[DFT (PBEsol)] Hf2PdNi3Al2 in P3m1: volume = 14.7 A^3/atom
[hybrid DFT (HSE06)] Ba3ZnO4 in R-3c: volume = 18.6 A^3/atom
[MACE-MPA-0 (machine-learned potential)] NaSnCl3 in Cm: volume = 31.3 A^3/atom
[PET-OMat-S (machine-learned potential)] L10 NiPt in P4/mmm, +2.4% biaxial strain in the (100) plane: volume = 13.7 A^3/atom
[hybrid DFT (HSE06)] Cd5PbS5Te in P3m1: volume = 28.6 A^3/atom
[DFT (PBEsol)] Y2Fe3Al in R-3m: volume = 16.1 A^3/atom
[DFT (r2SCAN)] Al4Nb3C6 in R-3m: volume = 11.3 A^3/atom
[DFT (r2SCAN)] BaAg2SiSe4 in I-42m: volume = 26.3 A^3/atom
[DFT (r2SCAN)] Na4HgP2 in R-3m, +1.5% uniaxial strain along [0001]: volume = 26.2 A^3/atom [expt.: unstrained Na4HgP2 (R-3m): volume = 26.32 Å³/atom (diffraction)]
[rVV10] Ti2Se3 in R-3m, +1% uniaxial strain parallel to [11-20]: volume = 21.3 A^3/atom
[PET-MAD-S 1.6 (machine-learned potential)] HgZn6Te7 in R3m: volume = 29.5 A^3/atom
[SevenNet-0 (machine-learned potential)] Ba2LaBiO6 in C2/m: volume = 17.6 A^3/atom
[DFT (PBEsol)] Sc2BiSbO6 in R3: volume = 13.7 A^3/atom
[DFT (PBEsol)] PbSiGe6 in I-4, (110) in-plane biaxial strain of -1.5%: volume = 23.8 A^3/atom
[AM05] Ti3NiS6 in R-3, (0001) in-plane biaxial strain of +1.6%: volume = 16.6 A^3/atom [expt.: unstrained Ti3NiS6 (R-3): volume = 16.95 Å³/atom (diffraction)]
[DFT (r2SCAN)] Mg2SiS4 in P-3m1: volume = 19.9 A^3/atom